Simulation summary

AlSe in P-62c | r2SCAN+rVV10 | formation energy -0.8 eV per atom
Au6 Cd1 Pd1 in I4/mmm | DFT (r2SCAN) | formation energy -0.1 eV per atom
Mg1 O13 Te6 in R-3 | DFT (r2SCAN) | volume 14 Å³ per atom; vs lab value: volume = 14.15 Å³/atom (295 K, diffraction)
Hf5 N5 Ti1 in C2/m | DFT (r2SCAN) | magnetic moment 0.0 μB per atom
Y2C3Te in C2/m | r2SCAN+rVV10 | calculated band gap 1.0 eV
ordered PdIn₀.₅Al₀.₅ in P4/mmm, temperature: 1200 | PET-MAD, by classical dynamics | mean linear thermal expansion from 300 K to 1200 K in dynamics under a universal potential 19.5 10⁻⁶/K
FeGaO3 in R-3 | r2SCAN+U+rVV10 | mean surface energy of the equilibrium shape 1.66 J/m² | share of the equilibrium shape on its main form of face 29 % | flatness of the equilibrium shape 1.11 | elongation of the equilibrium shape 1 | sphericity of the equilibrium shape 0.95 | formation energy of a 5 nm particle -1.786 eV per atom
Sr4Zr3Ti3O16 in C2 | DFT (r2SCAN) | density 5.04 g/cm³ | energy above competing phases 47 meV/atom | cohesive energy 6.72 eV/atom